Ir5Zn2GeB2 (Pmc21) by r²SCAN => formation energy -0.20 eV per atom
barium titanium nitride (BaTiN2) (P4/nmm) by r2SCAN+rVV10 => magnetic moment per atom 0.00 μB/atom
tetragonal BiOCl (P4/nmm) by r²SCAN => formation energy -1.42 eV per atom [experimental value: formation enthalpy -87.7 kcal/mol (298 K)]
intermetallic LuTaW4 (F-43m) by isotropic Eliashberg theory in PBEsol => superconducting transition temperature from isotropic Eliashberg theory 0.0 K
rubidium palladium carbide (Rb2PdC2) (P-3m1) by HSE => theoretical minimum direct energy gap 2.42 eV [experimental value: smallest direct gap 2.77 eV (powder, diffuse reflectance)]
Bi3NaO4Br2 (Amm2) by r²SCAN => cell volume per atom 19.7 Å³/atom
MgCl2O4 (C2) by r²SCAN => ε_elec from r2SCAN 2.68
Rb2GeCl2F4 (I4/mmm) by HSE => theoretical minimum direct energy gap 6.27 eV, density ρ 3.29 g/cm³
NaGaSi2N4 (Pc) by r2SCAN+rVV10 => magnetic moment per atom 0.00 μB/atom
GaLiSiO4 (I-4) by HSE => cell volume per atom 11.9 Å³/atom [experimental value: GaLiSiO4 (R3): volume 11.64 Å³/atom (diffraction)]
AgTiO5As (P21/c) by r²SCAN => formation energy -1.88 eV per atom
intermetallic CaLa2Bi3 (Immm) by r2SCAN+rVV10 => density ρ 7.32 g/cm³, decomposition energy ΔEd (compound minus competing phases) 81 meV per atom, cohesion energy 4.15 eV per atom, total DOS at the Fermi energy 0.73 per eV per atom
neodymium platinum antimonide (NdPtSb) (P63mc) by r2SCAN+rVV10 => density ρ 10.63 g/cm³, decomposition energy ΔEd (compound minus competing phases) 26 meV per atom, total DOS at the Fermi energy 0.24 per eV per atom
TiGeO4 (P21212) by HSE => theoretical VBM–CBM gap 3.80 eV
LaOBr (P4/nmm) by r2SCAN, of the electrons alone, at long wavelengths => double refraction 0.065, refractive index 2.090 [experimental value: LaOBr (tetragonal, P4/nmm): refractive index 2 (Tb- or Tm-doped phosphor)]
rubidium gold hydride (RbAuH2) (I4/mcm) by r²SCAN => frequency of the most intense Raman mode in the 1500–3000 cm⁻¹ range 1990 cm-1, dS/dΩ of the strongest Raman line within 1500–3000 cm⁻¹ 2516.0 10⁻⁹ per cm and steradian, total Raman scattering efficiency in the 1500–3000 cm⁻¹ range (excluding LO modes) 4312.6 10⁻⁹ per cm and steradian, fraction of the full spectrum's integrated Raman intensity due to the strongest line from 1500 to 3000 cm⁻¹ 58 %
sodium scandium sulfide (Na3Sc7S12) (C2/m) by r²SCAN => cell volume per atom 20.8 Å³/atom
RbIO3 (R3m) by G₀W₀@r2SCAN => theoretical difference between the direct and fundamental G0W0 band gaps without excitonic effects 0.00 eV
calcium zinc nitride (Ca2ZnN2) (I4/mmm) by r²SCAN => density ρ 3.61 g/cm³, decomposition energy ΔEd (compound minus competing phases) -120 meV per atom, cohesion energy 3.91 eV per atom
ordered SrGeSe0.25S1.75 (P21) by HSE => theoretical VBM–CBM gap 2.08 eV
Ta3Ru4Rh2B6 (P1) by GGA-PBE => density ρ 11.82 g/cm³, decomposition energy ΔEd (compound minus competing phases) 0 meV per atom, cohesion energy 7.23 eV per atom, total DOS at the Fermi energy 0.54 per eV per atom
tetragonal WMgSr2O6 by a calculation of effective masses (r2SCAN on HSE06's structure, without spin-orbit coupling) => hole effective mass in the lightest direction 1.37 m_e, hole effective mass in the heaviest direction 3.18 m_e, vertical energy spacing from the valence band edge to the next band below 0.25 eV, closest approach in energy of the next band to the lowest conduction band in the vicinity of the CBM 0.35 eV, smallest energy separation to the next band among states near the valence band maximum 0.00 eV
Zn4SI6 (F-43m) by r2SCAN+rVV10 => magnetic moment per atom 0.00 μB/atom
NaCa3Pd4N4 (P4/mmm) by r2SCAN+rVV10 => formation energy -0.45 eV per atom